- GaAgTe₂ (space group P4̄m2): HSE calculated min. direct gap 0.55 eV, bandgap calculated with spin–orbit coupling (SOC) 0.31 eV; vs lab value: GaAgTe2 (chalcopyrite, I-42d): band gap 1.32 eV (298 K, direct)
- Y3GaS6 (space group Cmc21): HSE calculated min. direct gap 3.11 eV, bandgap calculated with spin–orbit coupling (SOC) 3.09 eV; vs lab value: band gap 2.88 eV (powder, optical absorption edge)
- InNbO3 (space group C2/m): HSE calculated min. direct gap 2.47 eV, bandgap calculated with spin–orbit coupling (SOC) 2.36 eV
- Mg₄NaP₃ (space group R3̄m): HSE calculated min. direct gap 2.32 eV
- HfSrNaSbO₆ (space group F4̄3m): HSE calculated min. direct gap 5.50 eV, D_calc 6.50 g/cm3, energy relative to competing phases 15 meV atom⁻¹
- LuAM (Al₂Lu₄O₉): PBE0 calculated min. direct gap 6.49 eV, bandgap calculated with spin–orbit coupling (SOC) 6.45 eV, D_calc 7.64 g/cm3, energy relative to competing phases 31 meV atom⁻¹
- chalcopyrite GaCuTe₂: r2SCANh calculated min. direct gap 1.33 eV, bandgap calculated with spin–orbit coupling (SOC) 1.13 eV, D_calc 5.92 g/cm3, energy relative to competing phases -60 meV atom⁻¹; vs lab value: band gap 1.24 eV (chalcopyrite), band gap 1.24 eV (300 K, p-type), density 5.95 g/cm³ (chalcopyrite, 298 K)
- Al₂CS (space group I4̄2d): HSE calculated min. direct gap 2.52 eV, D_calc 2.68 g/cm3, energy relative to competing phases -19 meV atom⁻¹
- YRbS₄ (space group P4/nbm): HSE calculated min. direct gap 2.41 eV, bandgap calculated with spin–orbit coupling (SOC) 2.01 eV
- NbCsN₂ (space group Fd3̄m): HSE calculated min. direct gap 2.58 eV, bandgap calculated with spin–orbit coupling (SOC) 2.56 eV
- Ta₄Bi₅NaO₁₈ (space group Cm): HSE calculated min. direct gap 4.37 eV, bandgap calculated with spin–orbit coupling (SOC) 3.86 eV, D_calc 9.02 g/cm3, energy relative to competing phases 4 meV atom⁻¹
- Pt₂SeS (space group P4̄m2): HSE calculated min. direct gap 1.48 eV
- Be₃ZnSe₄ (space group I4̄2m): HSE calculated min. direct gap 3.54 eV, bandgap calculated with spin–orbit coupling (SOC) 3.39 eV
- defect chalcopyrite CdAl2Te4 (space group I-4): HSE06+D3 calculated min. direct gap 2.66 eV, bandgap calculated with spin–orbit coupling (SOC) 2.17 eV, D_calc 5.23 g/cm3, energy relative to competing phases -25 meV atom⁻¹; vs lab value: density 5.1 g/cm³ (defect chalcopyrite, structure uncertain)
- InBi₃S₆ (space group R3m): HSE calculated min. direct gap 1.34 eV, bandgap calculated with spin–orbit coupling (SOC) 0.71 eV
- CrSmO₄Br (space group C2/m): HSE (remark: 4f levels left out) calculated min. direct gap 1.73 eV, bandgap calculated with spin–orbit coupling (SOC) 1.47 eV